DFT-PBEsol predicts that Ti3Nb2N5 [R-3m] (remark: without LO-TO splitting) has a maximum zone-center phonon frequency (no LO-TO splitting) of 601 cm^-1. rigid-ion Morse (force field) gives Mg2SiO4 [P-3m1] (remark: without LO-TO splitting) a maximum zone-center phonon frequency (no LO-TO splitting) of 889 cm^-1. Measurements on Mg2SiO4 (spinel, Fd-3m) find a highest zone-centre phonon of 837 cm⁻¹ (powder, micro-Raman).